First-principles data

Co2Ir (space group P-3m1), (0001) in-plane biaxial strain of -0.8% by SevenNet-l3i5 (machine-learned potential) => cell volume per atom 12.3 Å^3/atom
AlN2Sc (space group R-3m) by DFT (PBE) => cell volume per atom 10.0 Å^3/atom
NaCl-type vanadium monohydride by DFT (PBEsol) => cell volume per atom 7.4 Å^3/atom
Pb7SeTe6 (space group C2/m), (001) in-plane biaxial strain of +1.6% by GFN1-xTB (tight binding) => cell volume per atom 29.8 Å^3/atom
InGa2AlO6 (space group R3) by PBE+D3(BJ) => cell volume per atom 10.3 Å^3/atom
HfN2Nb (space group P-6m2), at p = 5 GPa by DFT (PBEsol) => cell volume per atom 10.7 Å^3/atom
GeN8Si5 (space group Pm), uniaxial strain ∥ [100]: +1.6% by DFT (PBE) => cell volume per atom 11.0 Å^3/atom
Ba2CaWS6 (space group I4/m), -2% biaxial strain in the (001) plane by DFT (PBE) => cell volume per atom 24.8 Å^3/atom
Cs2F6GaNa (space group Fm-3m) by PET-OMat-S (machine-learned potential) => cell volume per atom 17.3 Å^3/atom
post-perovskite calcium iridate, (001) in-plane biaxial strain of -1% by DFT (PBE) => cell volume per atom 11.5 Å^3/atom [lab value: unstrained CaIrO3 (Cmcm): volume 11.34 Å³/atom (298 K, diffraction)]
Ag2Na (space group Fd-3m) by MACE-MPA-0 (machine-learned potential) => cell volume per atom 22.0 Å^3/atom [lab value: volume 20.72 Å³/atom (diffraction)]
MgTe (space group P63/mmc), at 6 GPa by PET-OMAD-S (machine-learned potential) => cell volume per atom 27.7 Å^3/atom [lab value: MgTe (P63mc) at ambient pressure: volume 33.00 Å³/atom (diffraction)]